Simulation summary

## rhombohedral ZnSiN2 (zinc silicon nitride) [R3m, no. 160]
PBEsol results
bulk modulus: 185 GPa

## rhombohedral In3GaYN5 [R3m, no. 160]
PET-OMat-S (machine-learned potential) results
bulk modulus: 120 GPa

## HfZrO3Se [Pmm2]
PBEsol results
bulk modulus: 68 GPa

## monoclinic ZrSe2 (zirconium(IV) selenide) [P2_1/c, no. 14]
GFN1-xTB (tight binding) results
bulk modulus: 46 GPa

## GaAlP2 [P3m1]
PBEsol results
bulk modulus: 86 GPa

## HfTiSiGe [Pmma]
PBE results
bulk modulus: 116 GPa

## rhombohedral Sc3In2N5 [R-3m, no. 166]
PET-MAD-S 1.6 (machine-learned potential) results
bulk modulus: 194 GPa

## Mo4RuCo [R-3m]
PET-OMat-S (machine-learned potential) results
bulk modulus: 203 GPa

## tetragonal Mg6Zn2PN [P4/mmm, no. 123], at the lattice parameters of Mg6Zn2BN
PET-OMat-S (machine-learned potential) results
bulk modulus: 85 GPa

## marcasite-type ruthenium diarsenide [Pnnm, no. 58]
PBEsol results
bulk modulus: 170 GPa

## fcc cobalt metal
PBEsol results
remark: doubtful
bulk modulus: 240 GPa
experiment: bulk modulus = 182 GPa (300 K)

## rock-salt TiN [Fm-3m]
PBEsol results
bulk modulus: 303 GPa
experiment: bulk modulus = 318 GPa (rock-salt)

## trigonal InScN2 [P3m1, no. 156]
PET-OMat-S (machine-learned potential) results
bulk modulus: 128 GPa

## rhombohedral GaAlSb2 [R3m, no. 160]
PBE results
bulk modulus: 47 GPa

## hexagonal LaPd2Si3 [P6/mmm, no. 191]
PBEsol results
bulk modulus: 133 GPa

## ScCu2GaO4 [P-3m1]
MACE-MPA-0 (machine-learned potential) results
bulk modulus: 131 GPa

## tetragonal K2VNbO6 [P4/mmm, no. 123]
PET-OMat-S (machine-learned potential) results
bulk modulus: 166 GPa

## Cu [Fm-3m]
optB86b-vdW results
bulk modulus: 149 GPa
experiment: bulk modulus = 140 GPa (293 K, soft)

## tetragonal HfSF2 [P4/mmm, no. 123]
PET-OMAD-S (machine-learned potential) results
bulk modulus: 100 GPa

## monoclinic HfW3Ge2Si6 [Cm, no. 8]
PET-MAD-S 1.6 (machine-learned potential) results
bulk modulus: 171 GPa

## trigonal CsAu3Se2 [P-3m1, no. 164], at the lattice parameters of CsAu3S2
MACE-MPA-0 (machine-learned potential) results
bulk modulus: 7 GPa

## trigonal SnSi11 [P3m1, no. 156]
GFN1-xTB (tight binding) results
bulk modulus: 80 GPa

## Li2Se [Fm-3m]
PET-OMat-S (machine-learned potential) results
bulk modulus: 39 GPa

## wurtzite mercury(II) selenide
MACE-MPA-0+D3(BJ) (machine-learned potential) results
bulk modulus: 44 GPa
experiment: HgSe (F-43m): bulk modulus = 48.3 GPa